Within r2SCAN+D4, WO2I2 (C2/c) is found to have an enthalpy of formation of -1.36 eV per atom.
Within r²SCAN, ErCoGe (Pnma) is found to have an enthalpy of formation of -0.67 eV per atom.
In the lab, LiAlH4 (P21/c) shows a volume of 11.47 Å³/atom (diffraction). Within r²SCAN, LiAlH4 (Pbcn) is found to have a V/N of 8.4 Å³ per atom.
Within r²SCAN, KMn2H5 (Cmmm) is found to have a total magnetic moment per atom of 0.00 Bohr magnetons per atom.
Within r2SCAN+rVV10, Sb2SiS6 (C2/c) is found to have a total magnetic moment per atom of 0.00 Bohr magnetons per atom.
Within r2SCAN+rVV10, LuAg3Br6 (P321) is found to have a theoretical band gap of 2.38 eV.
Within r²SCAN, Cu3RuO4 (C2/m) is found to have an enthalpy of formation of -0.80 eV per atom.
WMnB (Fmmm) was studied in r²SCAN, where its largest site-resolved magnetic moment equals 2.97 μ_B, its magnetisation μ0M equals 0.00 T, its spin polarization ratio at the Fermi energy (absolute value) equals 0.00 % and its energy of the lowest non-ferromagnetic order relative to the ferromagnetic state equals -97 meV per magnetic atom.
Within r²SCAN, NiInGe (C2/m) is found to have a V/N of 18.0 Å³ per atom.
Within r2SCAN+rVV10, PtWSe4 (P21/m) is found to have a total magnetic moment per atom of 0.00 Bohr magnetons per atom.
orthorhombic perovskite CaCrO3 was studied in a study of an altermagnet's splitting in HSE06 (with r2SCAN+U's k-mesh correction) (remark: from a coarse k-mesh), where its HSE06 mean altermagnetic band splitting equals 0.014 eV.
Within r2SCAN+U, AlVO(BO3) (P2_1/c) is found to have a decomposition energy ΔEd (compound minus competing phases) of 17 meV atom⁻¹.
ordered GaSb0.5As1.5 (R3m) was studied in r2SCAN+rVV10, where its total magnetic moment per atom equals 0.00 Bohr magnetons per atom.
Within r²SCAN, Co3Cu5 (P-3m1) (remark: the magnetic order is undecided) is found to have a total magnetic moment per atom of 0.69 Bohr magnetons per atom.
Within r²SCAN, WMo2MnC2 (Pc) is found to have a V/N of 12.1 Å³ per atom.
As measured, Na2BeSiO4 (Pca21) has a volume of 10.51 Å³/atom (diffraction). Na2BeSiO4 (I-4) was studied in r²SCAN, where its V/N equals 10.5 Å³ per atom.
Within r²SCAN, B6O (R-3m) is found to have a theoretical band gap of 2.13 eV.
spinel LiRh2O4 was studied in GGA-PBEsol, where its G equals 20 GPa and its modulus of elasticity equals 57 GPa.
Zn3InBi3 (C222) was studied in r2SCAN+rVV10, where its V/N equals 29.3 Å³ per atom.
LuMgFe4Si4 (P4/mmm) (double counting: fixed, bands: pbesol, kelvin: 600) was studied in PBEsol+DMFT at 600 K with a fixed double counting, paramagnetic, where its Eg (DMFT, paramagnetic) equals 0.0 eV, its DMFT mass enhancement 1/Z equals 2.66, its Sommerfeld coefficient γ per formula unit from DMFT equals 78.3 mJ/(mol K²), its max. long-lived local moment mz (DMFT, PM phase) equals 1.19 μ_B and its largest DMFT instantaneous on-site magnetic moment (z component) equals 2.01 μ_B.
Co2GeO5 (R32) was studied in r2SCAN+U, where its enthalpy of formation equals -1.41 eV per atom.
Within r2SCAN+U, Mg11V5O16 (P4/mmm) is found to have a mass density of 4.21 g/cc and a decomposition energy ΔEd (compound minus competing phases) of 11 meV atom⁻¹.
Li3MgNiZn3P4 (P-43m) (u: 5.0, double counting: fixed, kelvin: 600) was studied in PBEsol+DMFT at 600 K with U = 5 eV and a fixed double counting, paramagnetic, where its Eg (DMFT, paramagnetic) equals 0.0 eV, its DMFT mass enhancement 1/Z equals 1.90, its Sommerfeld coefficient γ per formula unit from DMFT equals 26.6 mJ/(mol K²), its max. long-lived local moment mz (DMFT, PM phase) equals 0.50 μ_B and its largest DMFT instantaneous on-site magnetic moment (z component) equals 1.00 μ_B.
Within r2SCAN+rVV10, Mn3SiSe5 (C2/m) is found to have an enthalpy of formation of -0.74 eV per atom.
Within r²SCAN, Y2CuHfO6 (P2_1/m) is found to have a V/N of 12.1 Å³ per atom.
Within HSE, Mg2MnWN4 (Pmn21) is found to have a largest site-resolved magnetic moment of 4.03 μ_B, a magnetisation μ0M of 0.00 T and an energy of the lowest non-ferromagnetic order relative to the ferromagnetic state of -33 meV per magnetic atom.
Within r2SCAN+DMFT on the frontier bands at 600 K, AlV3O6 (Ia-3) (bands: r2scan, kelvin: 600) is found to have an instantaneous m_loc along one axis (DMFT, frontier bands) of 1.99 μ_B.
Within r²SCAN, BeSiAsP (Cc) is found to have an enthalpy of formation of -0.37 eV per atom.
Within r2SCAN+rVV10, BeNiHfS4 (P3m1) is found to have a decomposition energy ΔEd (compound minus competing phases) of 40 meV atom⁻¹, a cohesive energy per atom of 5.20 eV per atom and a total DOS at the Fermi energy of 0.09 per eV per atom.
SrTi3O4 (Ccc2) was studied in r2SCAN+U, where its enthalpy of formation equals -2.59 eV per atom.
Within r²SCAN, Ca2CoFe2N3 (Cmm2) is found to have a mass density of 3.99 g/cc, a decomposition energy ΔEd (compound minus competing phases) of 178 meV atom⁻¹, a cohesive energy per atom of 4.56 eV per atom and a total DOS at the Fermi energy of 0.11 per eV per atom.
BaMg2In2N4 (P3m1) was studied in r²SCAN, where its V/N equals 15.5 Å³ per atom.